ordered LiIn₀.₅Ga₀.₅Se₂ in I4̄, under 1.5 GPa pressure
functional: DFT (r2SCAN)
length of lattice vector a: 5.842 Å
c: 11.21 Å
crystal density: 4.466 g/cm³
mean nearest-neighbour distance: 2.449 Å
shortest center-to-vertex distance in the In coordination polyhedron: 2.581 Å
longest In–neighbour distance in the first coordination sphere: 2.581 Å

VIr₂Zn in P4/mmm, under biaxial strain of +1% in the (001) plane
functional: DFT (r2SCAN)
(001) out-of-plane strain: -1.310 %

MoV₂S₆ in R3̄, +1.6% [112̄0] uniaxial strain
functional: DFT (LDA)
atomic volume: 16.0 Å³ per atom

AuAlS₂ in P2/c
functional: N12
atomic volume: 18.1 Å³ per atom

LaSrMgIn in F4̄3m
functional: DFT (PBEsol)
K0: 36 GPa

SC16 GaAs, under biaxial strain of +2.25% in the (111) plane
functional: DFT (r2SCAN)
calculated Eg: 0.00 eV
observed: unstrained GaAs (phase not stated): band gap 1.4 eV (cesiated surface)

ordered Ba₀.₅Sr₀.₅Ge₂As₂ in P2/m
functional: r2SCAN+rVV10
atomic volume: 24.5 Å³ per atom

PbGeO₄ in P2₁/c
functional: DFT (PBEsol)
K0: 185 GPa

YTeBr in Pmmn
functional: r2SCAN+D3(BJ)
remark: doubtful
hole effective mass (harmonic mean over directions): 0.501 m_e

ZrNb₂N₃ in R32
functional: DFT (PBEsol)
enthalpy of formation: -1.49 eV/atom

CaCu₄In in F4̄3m
functional: DFT (r2SCAN)
room-temperature resistivity: 14.5 μΩ·cm

Sc₂AuAl₃ in R3̄m
functional: MACE-MPA-0 (machine-learned potential)
C44: 65.76 GPa
ν (Hill average): 0.248
polycrystalline P-wave velocity: 5.906 km s⁻¹
polycrystalline transverse sound velocity: 3.420 km s⁻¹
Debye temperature ΘD from the average sound velocity: 431.0 K

CsB₃S₅ in P1
functional: DFT (r2SCAN)
atomic volume: 23.8 Å³ per atom

infinite-layer CaCuO₂
functional: DFT (r2SCAN)
ω_max(Γ) of the simulation cell: 598.7 1/cm

AgNiP in P-6m2
functional: DFT (PBEsol)
atomic volume: 14.2 Å³ per atom

CdB in R-3m
functional: DFT (r2SCAN)
crystal density: 7.446 g/cm³
mean nearest-neighbour distance: 2.256 Å
length of lattice vector a: 3.143 Å
c: 19.28 Å
average of the 6 shortest interatomic distances from the Cd site: 2.699 Å

KTlAgTaSe₄ in I222
functional: PET-OMAD-S+D3(BJ) (machine-learned potential)
modulus of rigidity (Hill average): 15.63 GPa
Young's modulus (Voigt–Reuss–Hill average): 40.58 GPa
ν (Hill average): 0.298
polycrystalline P-wave velocity: 2.741 km s⁻¹
polycrystalline transverse sound velocity: 1.469 km s⁻¹
Debye temperature ΘD from the average sound velocity: 168.6 K

CaPdF₆ in Fm3̄m
functional: PET-OMat-S (machine-learned potential)
atomic volume: 18.4 Å³ per atom
observed: CaPdF6 (R-3): volume 14.18 Å³/atom (diffraction)

Cd3Hg2STe4 in Imm2
functional: Stillinger-Weber (force field)
modulus of rigidity (Hill average): 19.69 GPa
Young's modulus (Voigt–Reuss–Hill average): 51.64 GPa
ν (Hill average): 0.311
polycrystalline P-wave velocity: 3.282 km s⁻¹
polycrystalline transverse sound velocity: 1.718 km s⁻¹
Debye temperature ΘD from the average sound velocity: 180.4 K

L10 AuCu in P4/mmm, -0.8% [001] uniaxial strain
functional: N12
remark: doubtful: the k-mesh, or the interpolation on it, may be too coarse
energy relative to the unstrained structure: 0.338 meV per atom
uniaxial stress (+ tensile, − compressive): -0.469 GPa

Mg2Zn3STe4 in R3m
functional: PBEsol+U
me*: 0.17 m_e

ordered ZnAl₀.₂₅Ga₀.₇₅PO in P1
functional: hybrid DFT (HSE06)
calculated Eg: 2.07 eV

ScZrGa₄ in F4̄3m
functional: hybrid DFT (HSE06)
lowest zone-center optical phonon frequency (negative if imaginary): 71.70 1/cm

CdGa₄P₄Se in R3m, +1.8% [11̄00]/[112̄0] shear strain
functional: HISS+SOC
calculated minimum direct energy gap: 2.417 eV